Simulation summary

| Compound | Space group | System | Method | Remark | Result | expt. |
|---|---|---|---|---|---|---|
| In6Al2N5P3 | Cm | - | r2SCAN+SOC | - | density of states N(E) averaged over approximately EF ± 0.4 eV 0.028 states/eV per atom | - |
| Al2SnI2Br4 | P1 | - | PET-OMAD-S+D3(BJ) (machine-learned potential) | - | bulk modulus K 14 GPa | - |
| (010)-oriented HfPdSi surface | P2_1/m | 7.8 Å thick | mBEEF | doubtful: it includes the strain energy of another functional's geometry | γ_surf 2.25 J/m2 | - |
| Ga2PbBr6 | R3 | - | LDA | - | elastic tensor component C44 8.85 GPa; Poisson's ratio (Hill) 0.326 | - |
| TiV2MoO10 | P4 | neutral O vacancy (Vac_O) (next to 1 Mo and 1 V), 28 atoms per supercell, pure elements as reference | HSE06 | doubtful: it includes the strain energy of another functional's geometry | formation energy 3.74 eV | - |
| TaRuRhGa | I-4m2 | Ge substituting for Ga, 1 in 8 | r2SCAN | - | lattice constant a 4.129 angstrom; length of lattice vector c 6.888 angstrom; avg. dopant–NN distance (12 neighbors) 2.765 angstrom; relative change in volume per atom 0.036 % | - |
| YOCl | R-3m | F substituting for O, 1 in 8 | LDA | - | theoretical maximum gap around the Fermi energy 3.641 eV; theoretical E_gap (HOMO-LUMO) 0.289 eV | - |
| ordered Sn0.2Ge0.8Se0.6Te0.4 | Cm | neutral Se vacancy (V_Se) (site 1 of 3), 30-atom supercell | HSE06 | - | theoretical maximum gap around the Fermi energy 0.340 eV; theoretical E_gap (HOMO-LUMO) 0.023 eV | - |
| Ni2SiO4 | Fd-3m | Mg substituting for Ni, 1 in 8 | r2SCAN+rVV10 | - | total spin moment per cell 14 Bohr magnetons; highest spin moment of any atom 1.659 Bohr magnetons | - |
| MoCo3Al2 | P4/mmm | In substituting for Al, 25% In | LDA | - | density of states N(E) averaged over approximately EF ± 0.4 eV 0.646 states/eV per atom | - |
| Y2NiZn | - | (110) film, roughly 10 Å in thickness, outermost Y sites occupied by Cu | PBEsol | - | density of states N(E) averaged over approximately EF ± 0.2 eV 0.557 states/eV per atom | - |
| Ti4Mo3Al9 | P4/mmm | - | HSE06 | - | density of states N(E) averaged over approximately EF ± 0.4 eV 0.444 states/eV per atom | - |
| CaAu7 | Fm-3m | - | HISS | - | density of states N(E) averaged over approximately EF ± 0.4 eV 0.279 states/eV per atom | - |
| Ca2IrNiO6 | C2/m | Ru substituting for Ir (Ru_Ir), substituted fraction x = 1/4 | HSE06 | doubtful: the run may have ended in a false, metastable or unconverged electronic or spin state | theoretical maximum gap around the Fermi energy 0.446 eV; theoretical E_gap (HOMO-LUMO) 0.000 eV; total spin moment per cell 13 Bohr magnetons; highest spin moment of any atom 2.135 Bohr magnetons | - |
| Ru2Rh3Pt2 | C2/m | - | r2SCAN | - | density of states N(E) averaged over approximately EF ± 0.4 eV 1.193 states/eV per atom; VRH shear modulus G 164.8 GPa; E_Hill 416.7 GPa; Poisson's ratio (Hill) 0.264; aggregate compressional wave velocity VP 5.821 km/s; S-wave velocity of the polycrystalline material 3.294 km/s | - |
| (110)-oriented Ir3Rh5 surface | P4/mmm | 9.5 Å thick | HISS | - | electron work function 5.51 eV | - |
| ordered LaPtSb0.5P0.5 | P3m1 | neutral Sb on the P site (Sb_P), 24-atom supercell | optB88-vdW | - | density of states N(E) averaged over approximately EF ± 0.4 eV 0.386 states/eV per atom | - |
| alpha-rubidium azide | - | Ra substituting for Rb (Ra_Rb), substituted fraction x = 1/8 | BEEF-vdW | doubtful | total spin moment per cell 0.005 Bohr magnetons; highest spin moment of any atom 0.000 Bohr magnetons | - |
| BaRh2In | R-3m | - | PBEsol | - | cell volume per atom 25.1 Å^3/atom | - |
| ordered Na2Cd0.5Hg0.5SnSe4 | P-42m | - | HSE06 | - | ΔHf -0.76 eV atom⁻¹ | - |
| La5Co2Ge | Fmmm | neutral Ge on the Co site (Ge_Co), 32 atoms per supercell, pure elements as reference | HSE06 | doubtful: it includes the strain energy of another functional's geometry | formation energy -3.19 eV | - |
| post-perovskite magnesium metagermanate | - | In substituting for Ge (In_Ge), 16.7% In doping | TM | - | theoretical maximum gap around the Fermi energy 2.488 eV; theoretical E_gap (HOMO-LUMO) 0.000 eV | undoped MgGeO3 (Pbca): optical gap 5.68 eV (polycrystal, 295 K, diffuse reflectance) |
| Ti4Cu3Al | P4mm | neutral Ti vacancy (V_Ti) (site 3 of 4), 32-atom supercell | PBEsol | - | density of states N(E) averaged over approximately EF ± 0.4 eV 0.677 states/eV per atom | - |
| Ba8Mg | I4/mmm | - | AM05 | doubtful: it includes the strain energy of another functional's geometry | ΔHf 0.10 eV atom⁻¹ | - |
| (010)-oriented Ga3NPAs surface | Imm2 | 7.4 Å thick | PBEsol | - | γ_surf 0.70 J/m2 | - |
| SrIrIn2Ga2 | Pmma | - | HSE06 | doubtful: it includes the strain energy of another functional's geometry | ΔHf -0.57 eV atom⁻¹ | - |
| beta-cristobalite silicon dioxide | I-42d | Nb substituting for Si (Nb_Si), substituted fraction x = 1/16 | PBEsol | - | total spin moment per cell 1 Bohr magnetons | - |
| CsMg4As3 | P4/mmm | neutral As vacancy (V_As) (8-fold site), 32-atom supercell | HSE06 | - | theoretical E_gap (HOMO-LUMO) 0.000 eV; highest spin moment of any atom 0.015 Bohr magnetons | - |
| Ta3In | - | (110) film, roughly 7 Å in thickness, outermost In sites occupied by Cd | r2SCAN | - | electron work function 4.76 eV | - |
| ScVCr2O6 | R3 | neutral Sc vacancy, 40-atom cell, from the pure elements | PBEsol | - | formation energy 5.57 eV | - |
| La2Rh2Bi | P4/mbm | - | HSE06 | doubtful: it includes the strain energy of another functional's geometry | ΔHf -0.95 eV atom⁻¹ | - |
| Cu11Ga3 | Pm | - | LDA | - | density of states N(E) averaged over approximately EF ± 0.4 eV 0.292 states/eV per atom | - |